Computed values

Crystal & Space group & System & Method & Remark & Result & expt. \\
\hline
1T-SSeSn & - & 2D sheet, 3L & optB88-vdW & doubtful & E$_{vac}$ − E$_{CBM}$ 5.98 eV & - \\
AgSn$_{2}$(111) slab & Fm$\bar{3}$m & film thickness 7.9 Å & GGA-PBE & doubtful & DOS near E$_{F}$ (about ±0.2 eV) 0.517 states/eV per atom & - \\
Ga3Al2P5 & R3m & (11-20) surface, 3.9 Å film & WC & - & calculated minimum direct band gap 2.152 eV & - \\
γ-GaSe & - & neutral vacant selenium site (site 2 of 2), periodic cell with 52 atoms & r2SCAN+D4 & - & calculated largest gap near E$_{F}$ 0.870 eV; calculated E$_{LUMO}$ − E$_{HOMO}$ 0.870 eV & undoped GaSe (R3m): band gap = 2.0 eV \\
B$_{2}$NP(11$\bar{2}$0) slab & R3m & film thickness 10.2 Å & HSE & doubtful: the step to a band edge, which was taken from another method's bands, may not hold here & E$_{vac}$ − E$_{VBM}$ 5.19 eV & - \\
HfO$_{4}$Si(110) slab & F$\bar{4}$3m & film thickness 11.7 Å & PBE0@PBE & - & E$_{vac}$ − E$_{CBM}$ 3.87 eV & - \\
Hg$_{2}$MgS$_{3}$(11$\bar{2}$0) slab & P3m1 & film thickness 4.1 Å & PET-OMat-S (machine-learned potential) & - & surface energy γ 0.22 J m-2 & - \\
In2GaAl9N12 & P31m & - & PET-MAD-S 1.6 (machine-learned potential) & - & volume 11.3 Å³/atom & - \\
YPtSb & F-43m & - & r²SCAN & - & volume 23.8 Å³/atom & volume = 23.05 Å³/atom (diffraction) \\
S$_{2}$Se$_{2}$SnTi & P2/m & 2D sheet, 2L & r2SCAN+rVV10 & - & workfunction 6.14 eV & - \\
Ga$_{3}$Nb(100) slab & I4/mmm & film thickness 3.8 Å & GGA-PBE & - & workfunction 3.86 eV & - \\
GeSb$_{2}$Te$_{4}$ & R3m & bismuth replacing tellurium (next to 3 Sb), site fraction 1/16 & rev-vdW-DF2 & - & energy of substitution 0.19 eV & - \\
GaTi$_{2}$ & P6$_{3}$/mmc & - & GGA-PBEsol & - & heat of formation -0.45 eV/atom & formation enthalpy = -117 kJ/mol, or -0.4042 eV/atom (powder, 298 K, direct synthesis calorimetry) \\
BaSnS2 & P21/c & - & PBE+D3 & - & volume 29.6 Å³/atom & volume = 28.57 Å³/atom (diffraction) \\
S$_{4}$SnTi(110) slab & Imma & film thickness 10.0 Å & r²SCAN & - & E$_{vac}$ − E$_{CBM}$ 5.33 eV & - \\
In3P2As & P3m1 & - & HSE06@PBE & - & calculated minimum direct band gap 0.889 eV & - \\
BaPbSSe & R3m & neutral native lead interstitial, 28-atom simulation cell, with respect to the elemental phases & LAK & doubtful: it includes the strain energy of another functional's geometry & E$_{f}$ 2.97 eV & - \\
Ge$_{2}$Si$_{3}$ & R3m & neutral silicon-on-germanium antisite defect (site 1 of 4), supercell of 40 atoms, under germanium-rich conditions & LDA & doubtful: it includes the strain energy of another functional's geometry & E$_{f}$ -0.03 eV & - \\
MoW$_{3}$(010) slab & Cmmm & film thickness 4.5 Å & EAM (force field) & - & surface energy γ 2.46 J m-2 & - \\
Mn$_{3}$Sn & P6$_{3}$/mmc & - & GGA-PBE & - & largest local magnetic moment (spin contribution) 1.703 μ_B & ordered moment = 3 μB (hexagonal, AB-stacked breathing kagome, for Mn, neutron diffraction) \\
beta-Al2TiO5 & Cmcm & - & SevenNet-0 (machine-learned potential) & - & heat of formation -3.06 eV/atom & formation enthalpy = -2625.5 kJ/mol, or -3.4014 eV/atom (298 K) \\
Ga$_{2}$In$_{6}$S$_{3}$Se$_{5}$ & Pm & bromine replacing selenium (site 1 of 5), 20% Br substitution & PBE+D3(BJ) & doubtful: the moment doesn't fit the electron count, so bands are partly filled on this k-mesh & total magnetic moment per cell 0.507 μ_B; largest local magnetic moment (spin contribution) 0.034 μ_B & - \\
SnGe & R-3m & Ga substituting for Sn, 1 in 14 & GGA-PBE & doubtful: it includes the strain energy of another functional's geometry & energy of substitution -0.03 eV & - \\
Cr$_{2}$N$_{2}$NbW & P4mm & - & MACE-MPA-0 (machine-learned potential) & without LO-TO splitting & highest phonon wavenumber at q = 0 (without LO–TO splitting) 531 1/cm & - \\
GeP & - & neutral vacant germanium site (site 3 of 3) in a sheet, periodic cell with 36 atoms & GGA-PBE & - & E$_{vac}$ − E$_{VBM}$ 5.21 eV & - \\
Mo$_{3}$S$_{8}$Ta & P$\bar{6}$m2 & - & GFN1-xTB (tight binding) & doubtful: it relaxed to a cell whose proportions differ from the given one's by over 8% & DOS near E$_{F}$ (about ±0.4 eV) 0.215 states/eV per atom & - \\
2H delafossite AgCoO$_{2}$(11$\bar{2}$0) slab & - & film thickness 4.3 Å & GGA-PBE & - & calculated band gap 0.00 eV & - \\
MnP-type NiSi & Pnma & Al substituting for Si, 1 in 16 & GGA-PBE & doubtful: the k-mesh, or the interpolation on it, may be too coarse & lattice parameter along the a axis 5.212 Å; b-axis length 3.336 Å; c-axis lattice parameter 5.652 Å & - \\
L12 MnNi3 & Pm-3m & - & GGA-PBE & - & lattice parameter along the a axis 3.566 Å; theoretical density 8.461 g/cm^3; nearest-neighbor distance averaged over all atoms 2.521 Å; shortest interatomic contact 2.521 Å & a = 3.59 Å (L1_2) \\
CdMgO$_{4}$Zn$_{2}$(010) slab & Amm2 & film thickness 11.8 Å & r²SCAN & - & nearest-neighbor distance averaged over all atoms 1.946 Å; film thickness t from the outermost nuclear positions 10.66 Å; shortest interatomic contact 1.886 Å & - \\
C$_{2}$HfN$_{3}$Ti$_{4}$ & Cm & neutral vacant nitrogen site (site 1 of 3), periodic cell with 30 atoms & GGA-PBE & - & average outward displacement of the defect's nearest neighbors 0.086 Å; maximum host-atom displacement Δr$_{max}$ 0.126 Å & - \\
Pt$_{3}$S$_{2}$Se$_{6}$Ta & Pm & neutral vacant platinum site (next to 2 S, 4 Se and 2 Ta), 36-atom simulation cell, with respect to the elemental phases & PET-MAD-S 1.6 (machine-learned potential) & doubtful: it includes the strain energy of another functional's geometry & E$_{f}$ 2.29 eV & - \\